We ran r²SCAN on rhombohedral BaCN2 and found that its volume is 20.0 Å³ per atom.
We ran r²SCAN on a (010) slab of Cs2LiVO4 in Cmc2_1 and found that its ionization potential is 4.20 eV.
When La11V4O26 in P-1 is calculated with r²SCAN (remark: the magnetic order is undecided), the net magnetic moment is 0.02 μB per atom.
When Ga4Al2O9 in P-3c1 is calculated with r²SCAN, the shear modulus is 119 GPa and the Young's modulus is 308 GPa.
When LuMn2Ge2 in I4/mmm is calculated with r²SCAN, the largest atomic moment is 3.37 μB, the magnetisation is 0.00 T, the size of the spin polarisation at Fermi level is 0.00 % and the lead of parallel spins over the best other order is -35 meV per magnetic atom. Experimentally, it has an ordered moment of 2.32 μB (polycrystal, for Mn, 2 K, neutron powder diffraction).
When RbNa2P in Pmmn is calculated with r2SCAN+rVV10, the density is 2.30 g/cm³, the energy above competing phases is 13 meV/atom and the cohesive energy is 2.07 eV/atom.
When RuAsTe in P21/c is calculated with an optimally tuned hybrid (PBE-based), the tuned share of exact exchange at short range is 4.1 % and the spread of the Wannier function that it's tuned on is 2.52 Å².
We ran r²SCAN on AlSI in Pca2_1 and found that its density is 3.16 g/cm³, its energy above competing phases is -27 meV/atom and its cohesive energy is 3.66 eV/atom.
We ran AFQMC on cohesion (against r2SCAN) on Ag2BeSiSe4 in I-4 and found that its correction by AFQMC to the cohesive energy is 0.05 eV per atom.
We ran r²SCAN on Fe5Ge in P4/mmm and found that its density is 8.02 g/cm³, its energy above competing phases is 76 meV/atom, its cohesive energy is 4.52 eV/atom and its states at Fermi level is 0.49 per eV per atom.
When a (001) slab of Ca2NiAlO5 in Ima2 is calculated with r²SCAN, the surface energy is 1.58 J/m².
We ran r²SCAN on a (001) slab of orthorhombic Ba2SiO4 in Pnma and found that its surface energy is 0.65 J/m².
When a (11-22) slab of Dy5Pb3N in P6_3/mcm is calculated with r2SCAN+rVV10, the surface energy is 1.14 J/m².
When GdNi7O12 in Im-3 is calculated with r²SCAN, the density is 6.87 g/cm³, the cohesive energy is 4.92 eV/atom and the states at Fermi level is 0.15 per eV per atom.
When Ca2NbO4 in Pbam is calculated with r²SCAN, the volume is 12.8 Å³ per atom.
When Mg2VO3 in P-3m1 (start: r²SCAN) is calculated with G0W0 from r2SCAN, the band gap by G0W0 from r2SCAN is 2.92 eV, the least direct gap within one spin by G0W0 from r2SCAN is 3.18 eV, the splitting of the conduction edge between the spins by G0W0 from r2SCAN is 0.00 eV and the splitting of the valence edge between the spins by G0W0 from r2SCAN is 0.00 eV.